Calculated properties

r2SCAN run on ordered Al0.75Ga0.25P0.5Sb0.5 in #5 finished: electron band mass = 0.43 m₀
LDA run on HfO2 in P-3m1 finished: cell volume per atom = 13.3 Å3/atom; vs lab value: HfO2 (P21/c): volume = 11.53 Å³/atom (diffraction)